Ag2Ni3Mn3FePt(AsO4)2(PO4)4 (No. 1) by r2SCAN+U -> cell volume per atom 12 Å³ per atom
SrCa2Hf2O7 (Cmc21) by HSE06 -> cell volume per atom 14 Å³ per atom
(SF3)(BF4) (No. 82) by HSE06+D3 -> cell volume per atom 17 Å³ per atom [observed: (SF3)(BF4) (Pnma): volume 13.77 Å³/atom (diffraction)]
B3ON2F (No. 62) by r2SCAN+rVV10 -> cell volume per atom 10 Å³ per atom